Simulation summary

DFT (PBEsol) run on TiCo [No. 221], at 12 gigapascals finished: volume per atom = 12 Å³/atom
DFT (PBE) run on YLaCl6 [No. 174], under biaxial strain of +1% in the (0001) plane finished: volume per atom = 26 Å³/atom
DFT (PBE) run on Li2MgNi [No. 215] finished: volume per atom = 15 Å³/atom
SevenNet-0 (machine-learned potential) run on CoRh2 [No. 225] finished: volume per atom = 15 Å³/atom
SevenNet-l3i5 (machine-learned potential) run on ScPb2SbO6 [Fm-3m] finished: volume per atom = 14 Å³/atom
CHGNet 0.3.0 (machine-learned potential) run on KLaZr2O6 [No. 51] finished: volume per atom = 14 Å³/atom
DFT (PBE) run on Ga2AlSb3 [No. 119] finished: volume per atom = 30 Å³/atom
WC run on CdZnO2 [No. 156], -3% [0001] uniaxial strain finished: volume per atom = 14 Å³/atom
revPBE run on PbSrRu2O6 [No. 38] finished: volume per atom = 13 Å³/atom
BLYP run on Cd2SeTe [No. 156] finished: volume per atom = 35 Å³/atom
PET-OMat-S (machine-learned potential) run on diamond-cubic Ge [Fd-3m] finished: volume per atom = 24 Å³/atom [measured: volume = 22.63 Å³/atom (diffraction)]
r²SCAN+D3(BJ)-ATM run on HfTiO4 [No. 123] finished: volume per atom = 10 Å³/atom
DFT (PBEsol) run on cinnabar-phase HgSe [No. 152] finished: volume per atom = 23 Å³/atom [measured: HgSe (F-43m): volume = 28.07 Å³/atom (diffraction)]
PBE+D3 run on SiP2O7 [No. 176] finished: volume per atom = 12 Å³/atom [measured: SiP2O7 (P21/c): volume = 10.88 Å³/atom (diffraction)]
Stillinger-Weber (force field) run on Zn4SSe2Te [No. 156], under biaxial strain of +1.6% in the (0001) plane finished: volume per atom = 24 Å³/atom
SevenNet-l3i5 (machine-learned potential) run on PbBeS2 [No. 166] finished: volume per atom = 19 Å³/atom
PBE+U run on CsKMn2F8 [P4/n] finished: volume per atom = 16 Å³/atom
MACE-MPA-0 (machine-learned potential) run on Zn2TeSe [No. 156] finished: volume per atom = 27 Å³/atom
PET-OMAD-S+D3(BJ) (machine-learned potential) run on Mg2SnSiN4 [I-4], -1.6% uniaxial strain along [001] finished: volume per atom = 12 Å³/atom
DFT (r2SCAN) run on GaAlSb2 [No. 156] finished: volume per atom = 29 Å³/atom
CHGNet 0.3.0 (machine-learned potential) run on Na3Y3Se5S [No. 8], at 2 gigapascals finished: volume per atom = 24 Å³/atom
DFT (PBEsol) run on CoGe [No. 166], under biaxial strain of +0.5% in the (11-20) plane finished: volume per atom = 12 Å³/atom
DFT (PBE) run on Pb2ZrSnO6 [No. 107], under biaxial strain of +1% in the (001) plane finished: volume per atom = 15 Å³/atom
DFT (PBE) run on rutile HfO2 finished: volume per atom = 13 Å³/atom [measured: HfO2 (P21/c): volume = 11.53 Å³/atom (diffraction)]
DFT (r2SCAN) run on HfTaCN [No. 160] finished: volume per atom = 11 Å³/atom
DFT (r2SCAN) run on wurtzite InP [No. 186], -1% [0001] uniaxial strain finished: volume per atom = 26 Å³/atom [measured: unstrained InP (F-43m): volume = 25.27 Å³/atom (diffraction)]
PET-OMAD-S (machine-learned potential) run on Ti8C5 [No. 166], -1.5% [0001] uniaxial strain finished: volume per atom = 12 Å³/atom
DFT (PBEsol) run on Au2Ag3Pd3In2 [No. 6], Pm ordered phase, 29% dissimilar pairs finished: volume per atom = 17 Å³/atom
DFT (LDA) run on Ge2Al2Te5 [No. 164], at 2 gigapascals finished: volume per atom = 24 Å³/atom
DFT (PBEsol) run on Li3SbO4 [No. 139], under biaxial strain of +2.4% in the (001) plane finished: volume per atom = 9 Å³/atom [measured: unstrained Li3SbO4 (P2/c): volume = 9.49 Å³/atom (293 K, diffraction)]
DFT (PBE) run on zinc-blende InAs [No. 216], under biaxial strain of +1.5% in the (110) plane finished: volume per atom = 30 Å³/atom [measured: unstrained InAs (F-43m): volume = 27.79 Å³/atom (diffraction)]
optB88-vdW run on Sn4SiSe10 [No. 164] finished: volume per atom = 26 Å³/atom